{"formula": "zinc blende gallium arsenide", "sg": "F-43m", "case": "(001) biaxial strain, ε = -1%", "xc": "DFT-PBE", "energy difference ΔE with respect to the unstrained lattice [meV atom⁻¹]": 1.650, "average in-plane stress (σ_xx + σ_yy)/2 (tensile > 0) [GPa]": -1.098}
{"formula": "ScHf4N5", "sg": "I4/m", "xc": "DFT-PBEsol", "DOS near E_F (about ±0.2 eV) [states/eV per atom]": 0.267}
{"formula": "HfSnS2Se2", "case": "sheet, +1.6% biaxial strain in its plane", "xc": "DFT-PBE", "energy difference ΔE with respect to the unstrained lattice [meV atom⁻¹]": 4.214, "mean normal membrane stress (tension positive) [N/m]": 1.107}
{"formula": "wurtzite cadmium selenide", "xc": "DFT (LDA)", "bulk modulus [GPa]": 61, "experiment": "bulk modulus 53 GPa"}
{"formula": "CdHgPCl", "sg": "Pmm2", "xc": "PBE+D3(BJ)", "remark": "without LO-TO splitting", "highest Γ-point phonon frequency [1/cm]": 372}
{"formula": "fluorite-type barium fluoride", "xc": "SevenNet-0 (machine-learned potential)", "atomic volume [Å3/atom]": 21, "experiment": "volume 19.86 Å³/atom (diffraction)"}
{"formula": "Ge4SSe2Te", "sg": "Cm", "xc": "rVV10", "calculated energy band gap [eV]": 0.9}
{"formula": "Pb3Ti2O7", "sg": "I4/mmm", "xc": "SevenNet-l3i5 (machine-learned potential)", "remark": "without LO-TO splitting", "highest Γ-point phonon frequency [1/cm]": 602}
{"formula": "LuYO3", "sg": "P3m1", "xc": "SevenNet-0 (machine-learned potential)", "bulk modulus [GPa]": 152}
{"formula": "Ge2SiN4", "sg": "Cc", "case": "+1.2% shear strain between [100] and [010]", "xc": "HSE06@PBE", "calculated minimum direct band gap [eV]": 3.900}
{"formula": "TiVO4", "sg": "Pc", "case": "under biaxial strain of +3% in the (010) plane, other dimensions fixed", "xc": "PW91", "remark": "doubtful: the average over energy may be far from the value at the Fermi level itself, and can even change the other way", "degree of spin polarisation around E_F [%]": 95.09}
{"formula": "In6AlP3Sb4", "sg": "R3m", "case": "P = 1 GPa", "xc": "PET-OMat-S (machine-learned potential)", "remark": "without LO-TO splitting", "highest Γ-point phonon frequency [1/cm]": 314}
{"formula": "CGeSi14", "sg": "P-42m", "xc": "GFN1-xTB (tight binding)", "C44 [GPa]": 60.89}
{"formula": "GeSi13", "sg": "Cm", "case": "(001) biaxial strain, ε = -1.5%", "xc": "Tersoff (force field)", "atomic volume [Å3/atom]": 20}
{"formula": "Cs2PbCdBr6", "sg": "P4/mmm", "xc": "DFT-r2SCAN", "effective mass of electrons [mₑ]": 0.32}
{"formula": "barium hydride fluoride", "sg": "F-43m", "xc": "DFT-PBEsol", "static ε_r": 9}